InGaAl2O6 (R3, No. 146) by PBE0@PBE -> theoretical energy band gap 5.20 eV
w-BN, -2% (11-20) biaxial strain by PBEsol -> theoretical energy band gap 4.84 eV [experiment: unstrained BN (phase not stated): band gap = 6.4 eV (300 K, indirect)]
Al3P2As (P3m1), +0.75% uniaxial strain along [0001] by PBE0 -> theoretical energy band gap 2.74 eV
ordered Mg0.5Zn0.5O (P-6m2, No. 187), -1.5% (10-10) biaxial strain by HSE06 -> theoretical energy band gap 2.93 eV [experiment: Mg0.5Zn0.5O (alloy): band gap = 4.5 eV (film, metastable solid solution)]
ordered Mg0.75Cd0.25O (Pm-3m, No. 221), P = 1.5 GPa by HSE06@PBE -> theoretical energy band gap 2.71 eV
FePt3 (P4/mmm, No. 123), P = 4.5 GPa by PW91 -> theoretical energy band gap 0.00 eV
high-temperature hexagonal CsCuCl3 (P63/mmc, No. 194) by LDA -> theoretical energy band gap 0.00 eV [experiment: CsCuCl3 (perovskite): optical gap = 2.2 eV (film, direct, UV-Vis Tauc plot)]
rhombohedral BaTiO3 (R3m), -2.4% biaxial strain in the (0001) plane by GW (G₀W₀@LDA) -> theoretical energy band gap 3.96 eV [experiment: unstrained BaTiO3 (P4mm): band gap = 3.2 eV]
NaLuTi2O6 (Amm2, No. 38), P = 7.5 GPa by AM05 -> theoretical energy band gap 2.41 eV
BaPbZr2O6 (P4/mmm, No. 123) by HSE06 -> theoretical energy band gap 4.60 eV
MgSO4 (Cmcm) by HSE06@PBE -> theoretical energy band gap 7.75 eV
hexagonal Na3Sb (P63/mmc), at 8 GPa by HSE06@PBE -> theoretical energy band gap 1.81 eV [experiment: Na3Sb (hexagonal, P63/mmc): band gap = 1.1 eV (n-type photocathode)]
Ta2B (P-3m1, No. 164) by PBE -> theoretical energy band gap 0.00 eV [experiment: Ta2B (C16 (Al2Cu type), I4/mcm): band gap = 0 eV (a metal, no gap)]
SnCd3Se2Te2 (C2/m), +2% biaxial strain in the (001) plane by PBEsol -> theoretical energy band gap 0.00 eV
Na2In2GeS6 (Cc, No. 9), uniaxial [100] strain of +2.25%, laterally clamped by HSE06@PBE -> theoretical energy band gap 3.16 eV [experiment: unstrained Na2In2GeS6 (Cc): band gap = 3.17 eV (powder, 298 K, UV-vis diffuse reflectance)]
HfO2 (P42/nmc, No. 137), biaxially strained by -3.6% in the (001) plane, cell otherwise fixed by HSE06@PBE -> theoretical energy band gap 6.31 eV [experiment: unstrained HfO2 (phase not stated): band gap = 5.5 eV (approximate)]
Mg3PAs (Cmme), +2.4% uniaxial strain along [001], other dimensions held by revPBE -> theoretical energy band gap 0.50 eV
SnS2O6 (Pa-3, No. 205) by PBE -> theoretical energy band gap 1.94 eV
ordered Mg0.875Zn0.125O (Cmmm, No. 65), -1.5% strain applied along the [100] axis by PBE -> theoretical energy band gap 3.93 eV
corundum-type In2O3 by HSE06@PBE -> theoretical energy band gap 2.70 eV [experiment: band gap = 3.0 eV (corundum type, approximate)]
SnS2 (Fd-3m, No. 227), +0.8% strain applied along the [111] axis by PBE0@PBE -> theoretical energy band gap 2.69 eV [experiment: unstrained SnS2 (CdI2 type, berndtite, P-3m1): band gap = 2.2 eV]
ordered Hf0.25Zr0.75Se2 (P-3m1, No. 164), biaxially strained by +1.5% in the (0001) plane, cell otherwise fixed by LDA -> theoretical energy band gap 0.00 eV
Si by GW (G₀W₀@PBE) -> theoretical energy band gap 1.18 eV [experiment: band gap = 1.12 eV (cubic, 298 K)]
Be2Cd2SeTe3 (C2, No. 5) by PBE -> theoretical energy band gap 1.66 eV
MoSeTe (P-6m2, No. 187) by HSE06@PBE -> theoretical energy band gap 1.14 eV
SnMoS4 (P-6m2, No. 187), -2.4% (0001) biaxial strain by vdW-DF-C09 -> theoretical energy band gap 0.00 eV
orthorhombic PtSi (Pnma), -2% biaxial strain in the (001) plane by WC -> theoretical energy band gap 0.00 eV [experiment: unstrained PtSi (B31, Pnma): band gap = 0 eV (a metal, no gap)]
wurtzite GaAs (P63mc), +3.6% uniaxial strain along [0001] by B3LYP -> theoretical energy band gap 1.25 eV [experiment: unstrained GaAs (zincblende, F-43m): band gap = 1.43 eV]
Y4Sb2Te3 (P-43m, No. 215) by HSE06 -> theoretical energy band gap 0.47 eV
Bi2Te2S, sheet, uniaxial Δa/a_0 = +1.2%, with a the shortest lattice vector by HSE06 -> theoretical energy band gap 1.43 eV
Ti2O3 (R-3m, No. 166), P = 3 GPa by B3PW91 (remark: doubtful: the step to a band edge, which was taken from another method's bands, may not hold here) -> theoretical energy band gap 2.42 eV [experiment: Ti2O3 (corundum, R-3c) at ambient pressure: band gap = 0.1 eV (approximate, low-temperature insulating phase)]
SeMoO6 (P4/mmm, No. 123), P = 2.5 GPa by PBEsol -> theoretical energy band gap 0.00 eV